Calculated properties

CsNdGeI6 [P312] | r2SCAN+rVV10 | average volume per atom 48.4 A^3/atom
monoclinic C₂H₆O₆Zn [P2₁/c, no. 14] | r2SCAN+rVV10 | average volume per atom 9.1 A^3/atom [lab value: volume = 9.51 Å³/atom (213 K, diffraction)]
orthorhombic Sc₅Hf₅Ge₆ [Amm2, no. 38] | r2SCAN meta-GGA | average volume per atom 19.2 A^3/atom
CuIn8 [I4/mmm] | r2SCAN meta-GGA | average volume per atom 24.1 A^3/atom
tetragonal Ca₂Zn₇Ga [P4̄m2, no. 115] | r2SCAN meta-GGA | average volume per atom 18.6 A^3/atom
tetragonal Fe₃Zn₄ [I4/mmm, no. 139] | r2SCAN meta-GGA | average volume per atom 12.9 A^3/atom
orthorhombic La₂Cu₂O₅ [Ima2, no. 46] | r2SCAN meta-GGA | average volume per atom 13.1 A^3/atom [lab value: La2Cu2O5 (Pbam): volume = 12.53 Å³/atom (diffraction)]
trigonal Nb₃VC₂As₂ [P3m1, no. 156] | r2SCAN meta-GGA | average volume per atom 13.7 A^3/atom
trigonal ordered WTe₀.₅Se₀.₅S [P3m1, no. 156] | r2SCAN+rVV10 | average volume per atom 20.4 A^3/atom
Pd7CuSb2 [I4/mmm] | r2SCAN meta-GGA | average volume per atom 17.2 A^3/atom
trigonal AcRhPuO₆ [P312, no. 149] | r2SCAN meta-GGA | average volume per atom 15.1 A^3/atom
orthorhombic RbCuS₄ [P2₁2₁2₁, no. 19] | r2SCAN meta-GGA | average volume per atom 24.6 A^3/atom